First-principles data

* Ba1 Li1 P1 (P-62m), (0001) biaxial strain, ε∥ = +2.4%, ε⊥ = 0: PBEsol frequency of the lowest Γ-point optical mode (negative values denote imaginary frequencies) 65.01 cm-1
* InGa2PSb2 (I-4m2): PBEsol ρ 5.349 g/cm3, mean distance to the closest neighbouring atom 2.566 Å, cell length a 4.246 Å, cell parameter along the c axis 18.21 Å, ⟨d⟩ from the Sb site to its 4 NNs 2.691 Å
* Ga1 V3 (P63/mmc): PBE volume per atom 14.0 Å3/atom
* SrZrO3 (Pm-3m), at 20 GPa: rev-vdW-DF2 me* 0.44 m₀
* Al1 O4 P1 (I-4), (001) biaxial strain, ε = -0.75%: r2SCAN energy relative to the unstrained structure 0.185 meV atom⁻¹, direction-averaged in-plane stress σip (positive for tension) -0.259 GPa
* Hg1 Te2 Zn1 (P3m1), (0001) biaxial strain, ε = -1.5%: PBE volume per atom 32.4 Å3/atom
* stannite Cu2CdSiTe4 (I-42m): PBEsol formation energy per atom -0.11 eV atom⁻¹
* tetragonal perovskite BaTiO3: SevenNet-l3i5 (machine-learned potential) formation energy per atom -3.09 eV atom⁻¹ [experimental value: formation enthalpy = -1659.8 kJ/mol (298 K)]
* B1 In1 P2 (R3m): MACE-MPA-0 (machine-learned potential) (remark: without LO-TO splitting) highest Γ-point phonon frequency 595 cm-1
* Ge3 N8 Sn3 (Imm2): MACE-MPA-0 (machine-learned potential) (remark: without LO-TO splitting) highest Γ-point phonon frequency 724 cm-1
* PdNiGe2 (P21/m): PBE cell length a 5.609 Å, b 3.552 Å, cell parameter along the c axis 6.103 Å, ρ 8.477 g/cm3, mean distance to the closest neighbouring atom 2.421 Å, interaxial angle β in the conventional cell 90.27 degrees
* Li1 Mn1 O4 P1 (I-4), in the LiCoPO4 lattice: PBEsol mean distance to the closest neighbouring atom 1.670 Å, ⟨d⟩ from the Mn site to its 4 NNs 2.020 Å
* Sn5S2Se2Te (Imm2), +0.75% biaxial strain in the (010) plane: LDA volume per atom 26.1 Å3/atom
* Ta1 Te8 V1 (P422), (110) biaxial strain, ε = +3.6%: PBE magnetization M 0.09 μB per atom
* As2 In3 P1 (C2), C2 ordering, 56% unlike pairs: PBE0 calculated energy band gap 1.30 eV [experimental value: As2 In3 P1 (alloy, F-43m): band gap = 0.7 eV (0 K, transmission edge and photoluminescence)]
* La2 Na2 O10 Si3 (I4/mmm), (001) biaxial strain, ε = -0.8%: PBEsol hole effective mass (harmonic mean over directions) 1.288 m₀, energy relative to the unstrained structure 1.530 meV atom⁻¹, direction-averaged in-plane stress σip (positive for tension) -2.934 GPa
* Nb1 O6 Sn1 Sr1 Ti1 (F-43m), (001) biaxial strain, ε∥ = +1.5%, ε⊥ = 0: PBE mean distance to the closest neighbouring atom 2.181 Å, minimum first-shell distance around Sn 2.854 Å, distance from Sn to its farthest first-shell neighbor 2.875 Å
* Al1 Au1 Cu2 (Fm-3m), P = 2.5 GPa: EAM (force field) (remark: without LO-TO splitting) highest Γ-point phonon frequency 253 cm-1
* Al2 Ga1 In1 O6 (P-3m1), in the Sc2InGaO6 lattice: PBEsol calculated energy band gap 1.51 eV
* Ga3 In1 S1 Se3 (P3m1), P = 3 GPa: GLLB-SC me* 0.16 m₀
* Fe1 Sb1 Ta1 (F-43m), in the VFeSb lattice: PBEsol maximum spin magnetic moment on a single atom 0.000 μB
* L12 TaCo3 (Pm-3m): PBE frequency of the lowest Γ-point optical mode (negative values denote imaginary frequencies) 165.1 cm-1
* Ge1 Pb4 Sn3 (Cm): PET-OMat-S (machine-learned potential) (remark: without LO-TO splitting) highest Γ-point phonon frequency 176 cm-1
* rock-salt CrN (Fm-3m): LDA (remark: not the ground state) magnetization M 0.69 μB per atom
* Au1 Co1 Se2 (Amm2): PBE (remark: doubtful) formation energy per atom 0.29 eV atom⁻¹
* Ga2TeS (P-6m2), +1.5% biaxial strain in the (0001) plane: r²SCAN+rVV10 volume per atom 26.4 Å3/atom
* Fe2 Pt1 Ru1 (P4/mmm), (001) biaxial strain, ε = +1%: LDA average DOS within approximately ±0.4 eV of the Fermi level 1.101 states/eV per atom, maximum spin magnetic moment on a single atom 2.475 μB
* Rb2Ba3Sr3 (R3m): SevenNet-0 (machine-learned potential) formation energy per atom 0.11 eV atom⁻¹
* Hg2 S1 Se1 (P-4m2): PBE volume per atom 28.9 Å3/atom
* InScO3 (R32): PBE me* 0.35 m₀
* Fe9 Pd1 Pt2 (P4/mmm): BLYP magnetization M 2.14 μB per atom
* Co1 Ni2 Pt1 Si4 (Pm): TPSS average DOS within approximately ±0.2 eV of the Fermi level 0.269 states/eV per atom